compound, space group, case, lab value, method, remark, result
Zr2TiN, Immm, "(010) surface, 4.1 Å film", -, PET-OMAD-S (machine-learned potential), -, surface energy 1.76 J/m2
cadmium hexafluorozirconate, Fm-3m, "(001) face, 8.4 Å film", -, WC, -, calculated band gap 5.52 eV
MgNi₂As, Cmcm, -, -, mTASK, -, density of states within about 0.2 eV of the Fermi level 0.416 states/eV per atom
YGeBi, Cmcm, "(001) face, 6.2 Å film", -, r2SCAN meta-GGA, doubtful, density of states within about 0.2 eV of the Fermi level 0.513 states/eV per atom
RuNi₂Al₃, P4/mmm, "(101) face, 5.6 Å film", -, BLYP, -, density of states within about 0.2 eV of the Fermi level 0.633 states/eV per atom
Ni₅Cu₃In₄, P3m1, "Sn substitutional on In (SnIn) (next to 3 Cu, 3 In and 8 Ni), 1 in 12", -, HSE06 hybrid DFT, -, density of states within about 0.4 eV of the Fermi level 0.361 states/eV per atom
MgYAu₄Zn₂, R-3m, -, -, GGA-PBEsol, -, energy of formation -0.52 eV/atom
Cu₈P, I4/mmm, -, -, DFT-LDA, -, density of states within about 0.4 eV of the Fermi level 0.320 states/eV per atom
double perovskite La₂NiPtO₆, -, "(010) face, 5.7 Å film", -, HSE12s, -, electron affinity 4.98 eV
LaHf₂Ir₂, I4/mmm, "neutral native La interstitial (Laᵢ), 25-atom cell", -, TASK, -, density of states within about 0.4 eV of the Fermi level 0.616 states/eV per atom
Y₃CuAg₂Al₃, P-62m, -, -, PET-MAD-S 1.6 (machine-learned potential), -, elastic Debye temperature 328.9 K
Nb₉Mo₇, Pm-3m, "Cr substitutional on Mo (CrMo) (site 2 of 3), 1 in 14", -, r2SCAN meta-GGA, -, substitution energy 0.83 eV
ThAu₂In, Fm-3m, "(110) face, 12.5 Å film", -, HSE06 hybrid DFT, -, work function 4.03 eV
V₂Ir₃Zn, P4/mmm, "Cu substitutional on Zn (Cu_Zn), 1 in 4", -, r2SCAN meta-GGA, -, lattice constant a 2.791 Å; lattice constant c 10.49 Å; mean distance from the doped site to its 12 nearest neighbours 2.706 Å; change in volume per atom -0.299 %
TiFeP, P-62m, -, -, r2SCAN meta-GGA, -, volume 12.0 Å³/atom
Ga₃NP₂, I-4m2, "(100) face, 5.5 Å film", -, PBEsol+D3(BJ), -, surface energy 1.30 J/m2
HfZrN₂, C2/m, "(010) face, 6.3 Å film", -, WC, -, density of states within about 0.2 eV of the Fermi level 0.601 states/eV per atom
Pt₄Ni₃Sn, I4/mmm, -, -, r2SCAN meta-GGA, doubtful; without LO-TO splitting, top optical phonon 242 cm-1
MoTe2, -, "Al substituting for Mo in a sheet, 6.25% Al", -, GGA-PBEsol, -, ionization energy 4.75 eV
WRh₃, P6₃/mmc, "Zr substitutional on W (ZrW), 1 in 6", -, r2SCAN meta-GGA, -, substitution energy -1.97 eV
SrCo2Sb2, I4/mmm, "(101) surface, 8.0 Å film", -, HISS, -, net moment 0.63 μB/atom
Sr₂Ir₂O₇, Fd-3m, "neutral vacancy on the Sr sublattice (VSr), 44-atom cell, from the pure elements", -, PET-OMat-S (machine-learned potential), -, defect formation energy 7.80 eV
SrBi₂HfS₆, R3, -, -, r2SCAN meta-GGA, -, volume 26.4 Å³/atom
ZnIn2S4, R3m, "sheet, 1 layer", "ZnIn2S4 (P63mc): band gap = 2.98 eV (nanostructure, 4 layers, micro-absorption edge)", rev-vdW-DF2, -, calculated band gap 0.00 eV